Simulation summary

Crystal  Symmetry  Case  Method  Remark  Result  measured
NaYMg2S4  P2/c  -  r2SCAN  -  bulk modulus B 65 GPa  -
NaCa12Sn4SbTe18  P4mm  neutral Ca vacancy, Ca-rich conditions  r2SCAN  -  formation energy E_f 4.4 eV  -
Mg15PtTi16O48  P1  -  r2SCAN  -  cell volume per atom 10 Å³/atom  -
Co16Si15As  R3  -  r2SCAN  -  magnetic moment 0.0 Bohr magnetons per atom  -
1T-MoS2  -  (01-11) slab  r2SCAN+rVV10  perhaps lowered by a distortion  surface energy γ 0.3 J m⁻²  -
YNi4Ge  Cmmm  (010) surface  RPBE  -  nitrogen adsorption energy calculated with the RPBE functional -0.34 eV  -
As4S3  Pnma  -  HSE06+D3  -  cell volume per atom 24 Å³/atom  volume 26.08 Å³/atom (diffraction)
TlPO2F2  Cmcm  -  r2SCAN+rVV10  -  bulk modulus B 23 GPa  -
Fe8Ga  R-3  (5-4-13) slab  r2SCAN  -  work function φ 4.1 eV  -
Sr4LaAsSe4  I4/mmm  neutral Se vacancy  r2SCAN+rVV10  -  net magnetic moment of the vacancy supercell relative to the pristine supercell 1 μB  -
Ta4Nb4Ge3C6  P-6m2  -  r2SCAN  -  cell volume per atom 13 Å³/atom  -
tetragonal AgGaS2  -  -  r2SCAN+rVV10  -  mass density 4.73 g/cm3; decomposition energy ΔEd (compound minus competing phases) -61 meV/atom; cohesive energy per atom 3.71 eV/atom  density 4.72 g/cm³ (chalcopyrite, X-ray)
TlPb3HfNb3O13  R3  -  HSE06  -  calculated direct band gap 3.33 eV; calculated band gap in the presence of spin-orbit coupling 2.65 eV  -
Lu2Mn3O6  P-1  -  HSE06  -  calculated direct band gap 2.89 eV  -
NaTeO3F  P21/c  -  r2SCAN+rVV10  -  mass density 4.43 g/cm3; decomposition energy ΔEd (compound minus competing phases) 19 meV/atom; cohesive energy per atom 3.83 eV/atom  -
Hf12Al4C9  C2/m  -  r2SCAN  -  enthalpy of formation -0.9 eV/atom  -
Ra2S  P-3m1  -  r2SCAN+D4  -  magnetic moment 0.0 Bohr magnetons per atom  -
TlZr3N5  Cmcm  -  r2SCAN  -  cell volume per atom 13 Å³/atom  -
Zn2InAsTe2  P3m1  -  an optimally tuned hybrid (PBE-based)  -  optimally tuned short-range exact-exchange fraction 33.9 %; spread of the Wannier function used for tuning 3.53 Å²  -
KAl11O16(OH)2  R-3m  -  r2SCAN  -  magnetic moment 0.0 Bohr magnetons per atom  -
Sr2NbO4  I4/mmm  -  r2SCAN+rVV10  -  magnetic moment 0.0 Bohr magnetons per atom  -
SiC  P3m1  -  r2SCAN  -  mass density 3.18 g/cm3; decomposition energy ΔEd (compound minus competing phases) 51 meV/atom; cohesive energy per atom 6.39 eV/atom  SiC (phase not stated): density 3.2 g/cm³ (fibre), cohesive energy 283 kcal/mol (heat of vaporization)
Pd3Cu22Ag2Au9  C2/m  -  r2SCAN  -  magnetic moment 0.0 Bohr magnetons per atom  -
BaPbScTaO6  R3m  -  DD-r2SCANH with spin-orbit coupling  -  calculated E_gap 5.0 eV  -